Simulation summary

When the (001) surface of SrScAgTe3 [P21/m] (9.5 Å film) is calculated with DFT-PBEsol, the computed band gap is 0.83 eV.

When rhombohedral NiTi₃S₆ [R3̄, No. 148] is calculated with PET-OMat-S (machine-learned potential), the volume is 17.0 Å³/atom. As measured, it has a volume of 16.95 Å³/atom (diffraction).

We ran DFT (r2SCAN) on tetragonal BiLaO₂Br₂ [P4mm, No. 99] and found that its volume is 21.7 Å³/atom.

We ran DFT-PBEsol on rhombohedral MgS₂(112̄0) [R3̄m, No. 166] (film 7.9 angstroms in thickness) and found that its ionization energy is 5.21 eV.

We ran PET-OMat-S (machine-learned potential) on the neutral point defect In_As (next to 4 Ga) in orthorhombic ordered In₀.₅Ga₀.₅As [Pmm2, No. 25] (supercell size: 24 atoms, reference: pure elements) and found that its defect formation energy is 1.92 eV.

When a neutral Ti vacancy in Ti2WNi [Fm-3m] (32-atom cell) is calculated with SG4, the density of states within about 0.4 eV of the Fermi level is 0.907 states/eV per atom.

When orthorhombic Nb₅Te [Cmmm, No. 65] is calculated with PET-OMat-S (machine-learned potential), the energy of formation is -0.04 eV/atom.

When trigonal In₅PdY₃ [P31m, No. 157] is calculated with N12, the density of states within about 0.4 eV of the Fermi level is 0.377 states/eV per atom.

When a neutral Al vacancy in CuGa4Al [I4/mcm] (24-atom cell) is calculated with BEEF-vdW, the density of states within about 0.4 eV of the Fermi level is 0.300 states/eV per atom.

We ran DFT (r2SCAN) on hexagonal Sc₃O [P6₃/mcm, No. 193] and found that its density of states within about 0.4 eV of the Fermi level is 1.004 states/eV per atom.

We ran SOGGA11 on orthorhombic Cd₂ZnLi₃Rb₃S₆ [F222, No. 22] and found that its mean electron mass is 0.34 m_e.

We ran DFT-PBEsol on the point defect In_Sb in tetragonal Pd₆YSb [P4/mmm, No. 123] (1 out of 4) and found that its density of states within about 0.4 eV of the Fermi level is 0.415 states/eV per atom.

We ran DFT (r2SCAN) on the (100) surface of SrMgAg [P4/nmm] (6.8 Å film) and found that its work function is 2.97 eV.

We ran BEEF-vdW on hexagonal GaAlCuTi₆ [P6̄, No. 174] and found that its volume is 16.4 Å³/atom.

When the point defect Au_Ni in tetragonal AgNiTi [I4mm, No. 107] (1 out of 9) is calculated with DFT-PBEsol, the density of states within about 0.4 eV of the Fermi level is 0.535 states/eV per atom.

When the point defect Si_C in monoclinic Nb₂TiC₂ [C2/c, No. 15] (1 out of 12) is calculated with DFT-PBEsol, the substitution energy is 3.24 eV.

When Te substituting for Br in a sheet of CuC2NH2Br (16.7% Te) is calculated with DFT (r2SCAN), the height between the outermost atoms is 4.215 Å, the mean distance from the doped site to its 3 nearest neighbours is 2.502 Å and the change in area per atom is 2.750 %.

When rhombohedral BiCd₂SbO₆ [R3, No. 146] is calculated with revTPSS (remark: doubtful: it includes the strain energy of another functional's geometry), the energy of formation is -1.28 eV/atom.

When P substituting for S in a sheet of Cu2VS4 (1 in 16) is calculated with DFT-PBEsol, the density of states within about 0.4 eV of the Fermi level is 0.349 states/eV per atom.

When Ir substituting for Bi in alpha-Bi2Se3 (1 in 14) is calculated with DFT (r2SCAN) (remark: doubtful: it includes the strain energy of another functional's geometry), the substitution energy is 1.11 eV.

We ran DFT (r2SCAN) on tetragonal Rh₃Ru [I4/mmm, No. 139] and found that its lattice constant a is 3.794 Å and its lattice constant c is 7.617 Å.

When the point defect Nb_W (next to 6 Se) in trigonal ordered W₀.₇₅Mo₀.₂₅Se₀.₇₅Te₁.₂₅ [P3m1, No. 156] (1 out of 9) is calculated with DFT (r2SCAN) (remark: doubtful: it includes the strain energy of another functional's geometry), the substitution energy is -1.52 eV.

When orthorhombic Zn₃Sr [Pmmn, No. 59] is calculated with PET-OMAD-S (machine-learned potential), the energy of formation is -0.19 eV/atom.

When the point defect P_B in tetragonal Ta₃B₂ [P4/mbm, No. 127] (1 out of 12) is calculated with MACE-MPA-0 (machine-learned potential), the substitution energy is 0.25 eV.